When TaRhGe (F-43m) is calculated with r2SCAN meta-GGA, the energy of formation is -0.61 eV/atom.
When Ba₂AuCu (P4/mmm) is calculated with r²SCAN+D3(BJ) (remark: doubtful), the mean Fermi velocity is 4.270 10⁵ m/s.
We ran DD-r²SCANH on diamond (C) (+2.4% [111] uniaxial strain) and found that its calculated band gap is 5.50 eV. When unstrained C (diamond, Fd-3m) is measured, the band gap is 5.47 eV (300 K).
When TiNb₃B₄ (Cm) is calculated with HSE06 hybrid DFT, the density of states within about 0.4 eV of the Fermi level is 0.205 states/eV per atom, the shear modulus (Hill average) is 217.5 GPa, the Young's modulus (Hill average) is 515.2 GPa, the highest zone-centre vibration of the computed cell is 669.4 cm⁻¹, the energy of mixing from NbB and TiB in the Cmcm structure is -18.50 meV/atom and the Poisson's ratio (Hill average) is 0.184.
We ran r2SCAN meta-GGA on LaAlGe (P-6m2) and found that its volume is 23.7 Å³/atom. When LaAlGe (I41md) is measured, the volume is 23.23 Å³/atom (diffraction).
When AlIn3 (P63/mmc) is calculated with r2SCAN meta-GGA, the energy of formation is 0.15 eV/atom.
We ran GGA-PBEsol on BaZrN₂ (P4/nmm) (at 16 GPa) and found that its lowest optical phonon at the zone centre (negative if imaginary) is 82.21 cm⁻¹.
We ran HSE06 hybrid DFT on CaLaNi₂Si₄ (Amm2) and found that its bulk modulus is 107 GPa.